Computed values

| crystal | symmetry | case | method | remark | result | experimental value |
|---|---|---|---|---|---|---|
| GeBi2Se2Te2 | R-3m | at 2 GPa | PET-MAD-S 1.6 (machine-learned potential) | - | average volume per atom 27.4 A^3/atom | - |
| chalcopyrite magnesium germanium arsenide | - | at 1 GPa | PBEsol+SOC | - | computed minimum direct band gap 0.752 eV | - |
| HgTe | F-43m | -3% biaxial strain in the (110) plane | DFT-r2SCAN | - | average volume per atom 34.5 A^3/atom | unstrained HgTe (F-43m): volume 34.01 Å³/atom (diffraction) |
| Ag2Fe3Ge | R-3m | - | DFT-PBEsol | not the ground state | average volume per atom 13.7 A^3/atom | - |
| cubic InCuPdHf | F-43m, cubic | - | PBEsol+SOC | - | electronic density of states near the Fermi level (within about 0.2 eV) 0.392 states/eV per atom; ⟨vF⟩ 5.106 10⁵ m/s | - |
| BaNiPb3 | I4mm | - | DFT-r2SCAN | - | crystallographic density Dx 9.637 g/cm^3; mean nearest-neighbour distance 2.831 Å; length of lattice vector a 5.013 Å; c 11.21 Å; mean bond length between the Ni site and its 5 nearest neighbours 2.661 Å | - |
| cubic indium(III) nitride | - | - | DFT-HSE06 | - | formation energy 0.08 eV per atom | InN (P63mc): formation enthalpy -4.2 kcal/mol (298 K) |
| L12 Fe3Ge | - | -1% uniaxial strain along [001] | DFT-r2SCAN | - | electronic density of states near the Fermi level (within about 0.2 eV) 0.393 states/eV per atom; ⟨vF⟩ 5.314 10⁵ m/s; spin polarization P close to the Fermi level 8.58 %; highest spin magnetic moment among all atomic sites 2.729 Bohr magnetons | unstrained Fe3Ge (Pm-3m): ordered moment 2.2 μB (for Fe, by magnetisation measurements) |
| hexagonal CuTlSe | P6_3/mmc, hexagonal | - | DFT-r2SCAN | doubtful: two programs disagree under PBEsol | c 9.731 Å | - |
| 3R-tantalum(IV) sulfide | - | +0.5% biaxial strain in the (0001) plane | BEEF-vdW | - | electronic density of states near the Fermi level (within about 0.2 eV) 0.822 states/eV per atom; ⟨vF⟩ 2.421 10⁵ m/s; strain energy per atom 0.730 meV atom⁻¹; mean in-plane normal stress in the tension-positive convention 1.170 GPa | - |
| orthorhombic Ni3Tl2Se4 | Fmmm, orthorhombic | +2.4% shear strain between [010] and [100] | HSE12 | - | computed E_gap 1.24 eV | - |
| tetragonal NiRu2W3 | P4/mmm, tetragonal | - | DFT-HSE06 | - | formation energy 0.15 eV per atom | - |
| orthorhombic Ti3SiC | Cmcm, orthorhombic | - | DFT (LDA) | - | electronic density of states near the Fermi level (within about 0.2 eV) 0.588 states/eV per atom | - |
| tetragonal AuBaP | I-4m2, tetragonal | - | DFT-PBEsol | - | formation energy -0.87 eV per atom | - |
| tetragonal PbAuTeF | P4/nmm, tetragonal | - | DFT-HSE06 | - | computed E_gap 0.95 eV | - |
| tetragonal dicobalt boride (Co2B) | I4/mcm, tetragonal | - | PBEsol+SOC | - | electronic density of states near the Fermi level (within about 0.4 eV) 1.061 states/eV per atom; highest spin magnetic moment among all atomic sites 0.996 Bohr magnetons; magnitude of the largest atomic orbital magnetic moment 0.036 Bohr magnetons | ordered moment 0.76 μB (tetragonal I4/mcm, for Co, magnetization) |